Within HSE06, β-tellurium trioxide (-0.8% strain applied along the [0001] axis) is found to have a lattice constant a of 4.976 Å, a lattice constant c of 12.90 Å, a density of 6.322 g/cm³, a mean distance to the nearest neighbour of 1.903 Å, a shortest distance from Te to its first shell of neighbours of 1.903 Å and a longest distance from Te to its first shell of neighbours of 1.903 Å. Experimentally, unstrained TeO3 (R-3c) has a = 4.9, c = 13.02 Å (powder X-ray diffraction) and a density of 5.07 g/cm³. NiPtCuAl3 [Pmm2] (at 2.5 GPa) was studied in r2SCAN, where its lattice constant a equals 4.172 Å, its lattice constant b equals 4.174 Å, its lattice constant c equals 5.388 Å, its density equals 7.048 g/cm³, its mean distance to the nearest neighbour equals 2.447 Å and its shortest distance from Al to its first shell of neighbours equals 2.459 Å.